HSE06 hybrid DFT predicts that an atomically thin sheet of Sb2SeTe2 [R3m, No. 160] (3L) (remark: doubtful) has a calculated minimum direct band gap of 0.216 eV. As measured, bulk Sb2SeTe2 (alloy, R-3m) has a band gap of 0.24 eV (300 K, infrared transmission).
HSE06 hybrid DFT predicts that the CaBe2As2(11-20) surface [P-3m1, No. 164] (7.6 Å thick film) has a calculated energy gap of 1.9 eV.
PET-OMAD-S+D3(BJ) (machine-learned potential) gives CdZn4SSe4 [Imm2] a cell volume per atom of 22 Å³ per atom.
GGA-PBEsol gives Sn substituting for Nb in TiNbCo4 [F-43m] (1 in 4) an electronic density of states near the Fermi level (within about 0.4 eV) of 1.426 states/eV per atom, a spin polarization near E_F of -12.13 % and a largest single-site spin moment (m_max) of 0.357 Bohr magnetons.
DFT-LDA gives the (111) face of silicon (Si) (H-terminated 9.4 Å slab) a VBM depth below vacuum of 4.9 eV.
GGA-PBEsol gives a substitutional P impurity at the Si site (site 3 of 3) in ordered Si0.875Ge0.125 [P-42m, No. 111] (+2.4% (001) epitaxial strain, dopant fraction 1/28) a cell parameter a of 5.592 Å, a cell length c of 5.281 Å, a mean distance between the dopant and its 4 nearest neighbours of 2.370 Å and a volume change per atom of -1.361 %.
DFT-LDA predicts that the (010) surface of orthorhombic PtSi [Pnma] (5.4 Å film) (remark: doubtful: it includes the strain energy of another functional's geometry) has a γ_surf of 1.8 J/m^2.
PBE+D2 gives the FeB-type titanium monosilicide(100) surface (12.9 Å thick film) a workfunction of 2.9 eV.
PET-OMat-S (machine-learned potential) predicts that InGaN2 [Pmn21] has an E_form of -0.2 eV per atom.
PBE0@PBE predicts that the (110) surface of AlN [F-43m] (15.6 Å film) has a calculated energy gap of 4.7 eV. In experiments on bulk AlN (zincblende, F-43m), the band gap is 5.34 eV.
DFT-LDA gives the (001) surface of HfTiO4 [P21/c] (10.4 Å film) a VBM depth below vacuum of 6.9 eV.
PBE+U gives LiCuAl10O16 [P2/m, No. 10] an electron effective mass of 0.38 m₀.